Calculated properties

According to r2SCAN+D3(BJ), titanium tin platinum sulfide (TiSnPtS6) (#156) has a calculated band gap of 0.5 eV.
At the GGA-PBEsol level, titanium platinum tin silicide (Ti4Pt4SnSi3) (#215) shows a calculated band gap of 0.9 eV.
In the lab, unstrained ZnGa2Se4 (defective stannite, I-42m) shows a band gap of 2.44 eV (single crystal, 0 K, temperature-dependent optical absorption). According to HSE, zinc gallium selenide (ZnGa2Se4) (#121) (at the lattice parameters of ZnIn2Se4) has a calculated band gap of 1.6 eV.
According to r²SCAN, Zn2PbSeS3 (Cm) has a calculated band gap of 0.7 eV.
According to HSE, InB3AsBi3 (#38) has a calculated band gap of 0.2 eV.
At the HSE level, HfSnO4 (Cmmm) (1 + 1 superlattice) shows a calculated band gap of 4.1 eV.
According to HSE, CoPdAg2In (P3m1) has a calculated band gap of 0.0 eV.
At the HSE level, YScAsTe (#160) shows a calculated band gap of 0.0 eV.
According to sX-LDA, WSiC2 (#160) has a calculated band gap of 0.0 eV.
At the SCAN+rVV10 level, VInSbF6 (#143) (+2% (0001) biaxial strain) shows a calculated band gap of 1.3 eV.
At the r²SCAN level, rubidium indium iodide (RbIn4I5) (#87) shows a calculated band gap of 2.0 eV.
According to evGW0@PBEsol, Sn4Si3GeSe12 (#1) has a calculated band gap of 1.9 eV.
At the HISS level, the Mg-Ru-In compound Mg2RuIn3 (#166) shows a calculated band gap of 0.0 eV.
According to HSE, Sr2Ag2PAs (P-6m2) (at 3 GPa) has a calculated band gap of 0.8 eV.
At the HSE level, Cu2Al (P21/m) shows a calculated band gap of 0.0 eV.
At the optB88-vdW level, calcium scandium boride (CaScB4) (#191) shows a calculated band gap of 0.0 eV.
According to HSE12s, lead chromium oxide (PbCr2O6) (#162) has a calculated band gap of 0.0 eV.
According to HSE, indium scandium gallium nitride (In2ScGaN4) (#160) has a calculated band gap of 2.4 eV.
At the HSE12s level, the Mg-Pt-Pd compound MgPtPd2 (#123) (-2% (001) biaxial strain) shows a calculated band gap of 0.0 eV.
Measurements on Cu (Fm-3m) find a band gap of 0 eV (a metal, no gap). According to vdW-DF3-opt1, Cu (#166) has a calculated band gap of 0.0 eV.
At the LDA level, TaRuNiCu (Pmmm) (-0.8% biaxial strain in the (001) plane) shows a calculated band gap of 0.0 eV.
According to CAM-B3LYP, BeAg2TiSe4 (I-4) has a calculated band gap of 4.8 eV.
According to HSE, AgCd2InO4 (I-42m) has a calculated band gap of 0.8 eV.
According to HSE, CsZnTlCl4 (I4mm) has a calculated band gap of 4.7 eV.